First-principles data

DFT (LDA) gives spinel MnCr2S4 (remark: not the ground state) a magnetic moment per atom of 1.57 μB/atom. Experimentally, MnCr2S4 (Fd-3m) has a saturation moment per atom of 0.1857 μB (powder, 4.2 K, magnetisation).
MACE-MPA-0+D3(BJ) (machine-learned potential) gives orthorhombic Ag2S [Cmcm, No. 63] (initial space group Cmcm) (remark: doubtful: it relaxed to a cell whose proportions differ from the given one's by over 8%) an atomic volume of 19.1 Å3/atom. Experiment gives Ag2S (P21/c) a volume of 17.97 Å³/atom (diffraction).
DFT (LDA) predicts that delafossite CuYO2 [R-3m, No. 166] has a calculated lowest direct band-gap energy E_dir of 2.680 eV.
DFT-PBE predicts that orthorhombic Ge5C3 [Amm2, No. 38] (10 GPa) has a largest Ge–ligand distance in the first coordination shell of 2.079 Å and a dilatation ΔV/V of -8.015 %.
DFT-r2SCAN gives trigonal S [P3_121, No. 152] a calculated lowest direct band-gap energy E_dir of 2.719 eV.
r²SCAN+rVV10 predicts that rhombohedral Mg2SnGeO6 [R3, No. 146] (uniaxially strained by +1% along [11-20]) has an electron effective mass of 0.32 m₀.
DFT-r2SCAN predicts that cubic KCaZrTaO6 [F-43m, No. 216] (4 GPa) has a calculated band gap Eg of 3.29 eV.
MACE-MPA-0 (machine-learned potential) gives 24R-SiC [R3m] (-1.2% biaxial strain in the (0001) plane) an elastic strain energy of 5.496 meV atom⁻¹ and an average in-plane normal stress (+ tensile, − compressive) of -7.067 GPa.
DFT (LDA) gives a nanosheet of InGaS2 a lowest zone-centre optic mode frequency (negative when imaginary) of 54.30 cm-1.
DFT-r2SCAN gives calcite-type CrBO3 a highest spin magnetic moment among all atomic sites of 2.920 μ_B.
DFT-PBEsol gives trigonal B3AlN2P2 [P3m1, No. 156] a ρ_calc of 3.120 g/cc, an avg. NN distance rNN of 1.791 Å, a unit-cell parameter a of 3.030 Å, a unit-cell edge length c of 9.997 Å and an average distance from the B site to the atoms in its nearest-neighbour shell of 1.828 Å.
DFT-PBE predicts that orthorhombic PtNiS2 [Pmmm, No. 47] ((001) plane strained biaxially by +3%) has an atomic volume of 18.3 Å3/atom.
DFT-PBEsol gives stannite-type Cu2CdSnSe4 ((001) plane strained biaxially by -2.4%) (remark: without LO-TO splitting) a maximum zone-center phonon frequency (no LO-TO splitting) of 230 cm-1.
DFT-PBEsol predicts that weberite-type Y3TaO7 [C222_1, No. 20] ((001) plane strained biaxially by +1.5%) has a hole effective mass mh* harmonically averaged over directions of 1.820 m₀, an elastic strain energy of 4.007 meV atom⁻¹ and an average in-plane normal stress (+ tensile, − compressive) of 3.506 GPa.
SCAN gives tetragonal P2Te [P4/nmm, No. 129] (remark: doubtful: it includes the strain energy of another functional's geometry) an E_form of 0.24 eV per atom.
DFT-PBEsol gives trigonal SrMg2CO [P3m1, No. 156] (remark: without LO-TO splitting) a maximum zone-center phonon frequency (no LO-TO splitting) of 500 cm-1.
DFT-PBE predicts that tetragonal YTaO4 [P-4m2, No. 115] has an atomic volume of 11.7 Å3/atom. When YTaO4 (P2/c) is measured, the volume is 12.21 Å³/atom (diffraction).
DFT-PBEsol gives Ti4Co5Ni [P4/mmm] a magnetic moment per atom of 0.08 μB/atom.
DFT-PBE predicts that YScAl2N4 [Pmm2] (-2.25% biaxial strain in the (100) plane) has a unit-cell parameter a of 3.110 Å, a b lattice parameter of 4.489 Å, a unit-cell edge length c of 6.050 Å, a ρ_calc of 4.795 g/cc, an avg. NN distance rNN of 2.102 Å and a smallest first-neighbour distance of aluminum of 2.030 Å.
DFT-PBE gives a nanosheet of BiScTe3 an avg. NN distance rNN of 2.982 Å, a separation of the outermost nuclei along the surface normal of 7.209 Å, a unit-cell parameter a of 4.298 Å and a mean Sc-site bond distance (CN = 6) of 2.980 Å.
DFT-PBE predicts that tetragonal Li2TaNbO6 [P4/m, No. 83] (4 GPa) has a calculated lowest direct band-gap energy E_dir of 2.229 eV.
DFT-PBEsol predicts that bcc Fe [Im-3m] has a magnetic moment per atom of 2.12 μB/atom. As measured, Fe (Im-3m) has a saturation moment per atom of 2.219 μB (0 K).
DFT-PBEsol predicts that tetragonal MoPtSi [I4mm, No. 107] (using the MoGeSi cell parameters) has an avg. NN distance rNN of 2.594 Å and a mean Pt-site bond distance (CN = 10) of 2.664 Å.
DFT-PBEsol predicts that MnPt2CoB2 [Cm] (+3.6% biaxial strain in the (001) plane) has a magnetic moment per atom of 0.68 μB/atom.
DFT-r2SCAN predicts that α-MoB2 [P6/mmm] has an atomic volume of 8.8 Å3/atom. As measured, MoB2 (P6/mmm) has a volume of 8.14 Å³/atom (diffraction).
DFT-r2SCAN gives tetragonal HgIn2S4 [P-42m, No. 111] an E_form of -0.62 eV per atom.
MACE-MPA-0 (machine-learned potential) gives rhombohedral Hg2Zn5S6Se [R3m, No. 160] ((0001) plane strained biaxially by -2.25%) an atomic volume of 21.8 Å3/atom.
SevenNet-0 (machine-learned potential) predicts that tetragonal Fe6PtNi [P4/mmm, No. 123] (uniaxially strained by -0.5% along [100]) has an atomic volume of 12.3 Å3/atom.
r²SCAN+rVV10 gives cubic ZrCu [Pm-3m, No. 221] a bulk modulus K of 130 GPa. Experiment gives ZrCu (amorphous) a bulk modulus of 101.2 GPa.
DFT-PBE gives cubic NiO [Fm-3m, No. 225] (remark: not the ground state; doubtful; without LO-TO splitting) a maximum zone-center phonon frequency (no LO-TO splitting) of 130 cm-1. When NiO (Fm-3m) is measured, the highest zone-centre phonon is 399 cm⁻¹ (at room temperature, by infrared reflectivity, on a single crystal).
AM05+SOC gives B2 MgTl [Pm-3m] (+0.75% biaxial strain in the (001) plane) an average DOS within approximately ±0.2 eV of the Fermi level of 0.378 states/eV per atom and a mean carrier speed at the Fermi energy of 12.14 10⁵ m/s.
PET-OMat-S (machine-learned potential) predicts that TiNbNi3Al3 [R3m] has a C44 of 47.10 GPa.